An isolated sheet of C$_2$N$_2$H$_5$Cl (Cmc2$_1$) (2-layer stack) was studied in GW (G0W0 from r2SCAN) (remark: doubtful: the result may have an error that comes from the set-up or the analysis), where its calculated direct band gap equals 9.021 eV.

Within HSE06, La$_3$NPBi (110) (P2$_1$/m) (7.7 Å thick film) is found to have a calculated direct band gap of 0.937 eV.

AcSCl (F-43m) was studied in HSE06, where its calculated direct band gap equals 4.809 eV.

LuTeH (11-20) (P-6m2) (7.7 Å thick film) was studied in HISS, where its calculated direct band gap equals 2.452 eV.

Within LDA, CsKPdH$_2$ (110) (I4mm) (12.0 Å thick film) is found to have a calculated direct band gap of 1.332 eV.

Within HSE03, the (100) surface of Mg2Cd3Te5 (C2) (20.4 Å film) is found to have a calculated direct band gap of 1.538 eV. As measured, Cd0.6Mg0.4Te (alloy, F-43m) has a band gap of 2.35 eV (film, 5 K).

Within rev-vdW-DF2, an isolated sheet of InSbGeTe$_4$ (R3m) (number of layers: 1) is found to have a calculated direct band gap of 0.723 eV.

Within HSE06, an isolated sheet of CaTlBr$_3$ (P2$_1$/m) (2-layer stack) is found to have a calculated direct band gap of 4.714 eV.

Within PBEsol, MgLaCuP$_2$ (11-20) (P3m1) (4.1 Å thick film) is found to have a calculated direct band gap of 1.068 eV.

The (10-11) surface of BaCa2P2 (P-3m1) (10.8 Å film) was studied in HISS, where its calculated direct band gap equals 2.553 eV.

ScOCl (scandium oxychloride) (Pmmn) was studied in r2SCAN+rVV10, where its calculated direct band gap equals 4.781 eV.

HfW$_2$RuO$_8$ (010) (Cmm2) (3.4 Å thick film) was studied in HSE06, where its calculated direct band gap equals 1.187 eV.

InGa$_4$AsSb$_4$ (100) (Imm2) (6.5 Å thick film) was studied in HSE06, where its calculated direct band gap equals 0.799 eV.

YAgOSe (R-3m) was studied in r2SCAN+rVV10, where its calculated direct band gap equals 1.063 eV.

Within HSE06, Ca$_2$AsI (11-20) (R-3m) (4.3 Å thick film) is found to have a calculated direct band gap of 2.183 eV.

In$_5$GaSb$_6$ (100) (C2) (13.7 Å thick film) was studied in HSE06, where its calculated direct band gap equals 1.020 eV.

Within r2SCAN+D3(BJ)-ATM, LiBaGaP$_2$ (100) (C2/m) (16.2 Å thick film) is found to have a calculated direct band gap of 0.718 eV.

HgInPSe (11-20) (R3m) (8.4 Å thick film) was studied in HISS, where its calculated direct band gap equals 1.996 eV.

The (010) facet of Ga$_2$O$_3$ (gallium(III) oxide) (Pbcn) (7.5 Å thick film) was studied in r2SCAN+D3(BJ)-ATM, where its calculated direct band gap equals 1.558 eV. As measured, bulk Ga2O3 (β, C2/m) has a smallest direct gap of 4.9 eV (ARPES).

Within HSE12s+SOC, an isolated sheet of Sb$_2$AsSe$_2$ (C2/m) (2-layer stack) is found to have a calculated direct band gap of 0.916 eV.

Rb$_3$Na$_2$AuSb$_2$ (11-20) (R-3m) (11.5 Å thick film) was studied in HISS, where its calculated direct band gap equals 1.134 eV.

Within HISS+SOC, MgCdZnTe$_3$ (010) (Cm) (4.5 Å thick film) is found to have a calculated direct band gap of 3.382 eV.

Within r2SCAN+D3(BJ), Zr$_2$Se$_3$Te (Cm) (remark: doubtful: the gap is so narrow that the bands may be crossed or inverted) is found to have a calculated direct band gap of 0.247 eV.

Within HSE06, the (11-20) surface of KTlCl2 (R3m) (8.7 Å film) is found to have a calculated direct band gap of 4.865 eV.

tetragonal yttrium sulfide fluoride (100) (20.5 Å thick film) was studied in SG4, where its calculated direct band gap equals 1.425 eV.

Within rev-vdW-DF2, beta-silver aluminum oxide (100) (13.4 Å thick film) is found to have a calculated direct band gap of 1.058 eV.

Cs$_2$NaScH$_6$ (Fm-3m) was studied in PBEsol, where its calculated direct band gap equals 2.584 eV.

BiBO$_3$ (bismuth orthoborate) (P2$_1$/c) was studied in sX-LDA, where its calculated direct band gap equals 4.078 eV.

Mg2AgAlSe4 (I-42m) was studied in HSEsol, where its calculated direct band gap equals 2.794 eV.

Within r2SCAN+rVV10, ZnPS$_3$ (R-3) is found to have a calculated direct band gap of 3.020 eV.

Pb$_3$SnSSe$_3$ (010) (Cm) (6.4 Å thick film) was studied in HSE12+SOC, where its calculated direct band gap equals 1.252 eV.

Within HISS, the hexagonal MgCsBr3(10-10) surface (#194) (film thickness 6.5 Å) is found to have a calculated direct band gap of 5.903 eV.